DFT results

1. LaYAl₂O₆ [I4̄2m], biaxially strained by -0.5% in the (001) plane: SevenNet-0 (machine-learned potential) strain energy Es 0.502 meV per atom, ⟨σ∥⟩ (tension positive) -1.510 GPa
2. Sc₃GaO₆ [R32], R32 configuration, 50% heteroatomic pairs: DFT (LDA) V/N 10.8 Å³ per atom
3. KLaSn₂O₆ [Cmmm], keeping the KLaTi₂O₆ lattice: DFT-PBEsol isotropic shear modulus μ (Hill approximation) 111.5 GPa, Hill Young's modulus EH 295.2 GPa, ν (Hill average) 0.323, speed of sound (longitudinal, polycrystalline) 7.696 km/s, transverse wave speed cT in a polycrystalline solid 3.932 km/s
4. Ir₁₁Ni [P6̄m2], 4 GPa: DFT-PBE unit-cell parameter a 2.725 angstrom, c-axis length 26.37 angstrom, density 21.27 g/cc, average nearest-neighbor distance ⟨dNN⟩ 2.687 angstrom, minimum distance from Ir to its nearest neighbors 2.582 angstrom, distance from Ir to its farthest first-shell neighbor 2.734 angstrom
5. KLiO₈Br₂ [R3̄m], 5 GPa: DFT-PBEsol V/N 12.6 Å³ per atom
6. InGa₅Sc₂N₈ [P4̄2m], keeping the InGa₅Al₂N₈ lattice: DFT (LDA) calculated smallest direct gap 2.592 eV
7. MgZnAl₄O₈ [F4̄3m]: DFT (LDA) calculated smallest direct gap 4.453 eV
8. Li₄SbVO₆ [C2]: DFT-PBE net magnetic moment μ 0.17 Bohr magnetons per atom
9. wurtzite SiC, under uniaxial strain of -1.5% in the [0001] direction: DFT (LDA) CBM effective mass 0.35 m0; vs expt.: unstrained SiC (α, wurtzite, P63mc): electron mass 0.6 m_e
10. alpha-CaF₂, biaxially strained by -1% in the (001) plane: DFT-PBE density 3.136 g/cc, average nearest-neighbor distance ⟨dNN⟩ 2.377 angstrom, minimum distance from F to its nearest neighbors 2.377 angstrom, distance from F to its farthest first-shell neighbor 2.377 angstrom, (001) out-of-plane strain 0.546 %; vs expt.: unstrained CaF2 (CaF2 type, Fm-3m): density 3.18 g/cm³
11. Hf2HF [P-4m2], at 6 GPa: DFT (r2SCAN) DOS within ~0.2 eV of EF 0.458 states/eV per atom, mean carrier speed at the Fermi energy 3.504 10⁵ m/s
12. Sn2PtS6 [P-3m1]: DFT (LDA) hole eff. mass (directional harmonic avg.) 1.802 m0
13. ordered Hf₀.₅Zr₀.₅S₂, ultrathin sheet, uniaxial strain of +3% in the sheet plane, transverse to the shortest primitive vector: DFT-PBE unit-cell parameter a 3.650 angstrom, cell parameter along the b axis 6.540 angstrom, average nearest-neighbor distance ⟨dNN⟩ 2.566 angstrom, vertical distance between the top and bottom atoms 2.854 angstrom, minimum distance from Zr to its nearest neighbors 2.573 angstrom, distance from Zr to its farthest first-shell neighbor 2.607 angstrom
14. TiSiO₄ [C222₁], keeping the GeSiO₄ lattice: RPBE calculated band-gap energy 4.14 eV
15. RbPbI2Br [Pmmm], started as P21/m: DFT-PBEsol formation enthalpy -1.17 eV atom⁻¹
16. tetragonal PbTiO₃, uniaxial ε_[110] = +2.4%, ε⊥ = 0: DFT-PBEsol static dielectric constant ε0 96.4; vs expt.: unstrained PbTiO3 (P4mm): static permittivity 200 (ceramic, approximate)
17. KLiBi2O6 [R32], on the lattice of KLiNb2O6: DFT-PBEsol calculated band-gap energy 0.52 eV
18. cubic perovskite CsCdF₃ [Pm3̄m]: PET-MAD-S 1.6 (machine-learned potential) isotropic shear modulus μ (Hill approximation) 26.73 GPa, Hill Young's modulus EH 70.14 GPa, C11 106.6 GPa, C12 39.90 GPa, C44 23.05 GPa, ν (Hill average) 0.312; vs expt.: shear modulus 28.5 GPa (single crystal), C11 107.8 GPa (elastic wave velocities), C12 40.5 GPa (elastic wave velocities), C44 25 GPa (elastic wave velocities), Poisson's ratio 0.307 (cubic perovskite, 298 K, Hill average of single-crystal elastic constants, ultrasonic pulse)
19. BaCaZr2O6 [Cmcm]: HSE06@PBE calculated smallest direct gap 5.327 eV
20. lonsdaleite (C): DFT (LDA) Debye temperature from elastic constants 2278 K; vs expt.: C (diamond, Fd-3m): Debye temperature 2230 K (low-temperature value)
21. Bi₂FeAlO₆ [R3̄]: hybrid DFT (HSE06) net magnetic moment μ 0.50 Bohr magnetons per atom
22. GeBi2S4, sheet, on the lattice of GeBi2Se4: DFT (r2SCAN) average nearest-neighbor distance ⟨dNN⟩ 2.725 angstrom, vertical distance between the top and bottom atoms 9.864 angstrom, mean first-shell distance at the S site 2.889 angstrom
23. FeMg3S8 [R-3]: WC (remark: doubtful: it includes the strain energy of another functional's geometry) formation enthalpy -0.84 eV atom⁻¹
24. InSbSTe₂, ultrathin sheet, keeping the BiSbSTe₂ lattice: DFT-PBEsol average nearest-neighbor distance ⟨dNN⟩ 2.832 angstrom, vertical distance between the top and bottom atoms 6.692 angstrom, average of the 6 shortest interatomic distances from the In site 2.967 angstrom